First-principles data

Calculations on Al4AsP3 [Pm-3m] with GFN1-xTB (tight binding) yield a bulk modulus B of 90 GPa.
Calculations on NaCl-type zinc telluride with DFT (PBEsol) yield a bulk modulus B of 65 GPa. When ZnTe (F-43m) is measured, the bulk modulus is 51 GPa.
With GFN1-xTB (tight binding), we obtain for Al2Ga3InP2As4 [Pm] a bulk modulus B of 64 GPa.
Calculations on InAlSb2 [P-4m2] with DFT (PBE) yield a bulk modulus B of 43 GPa.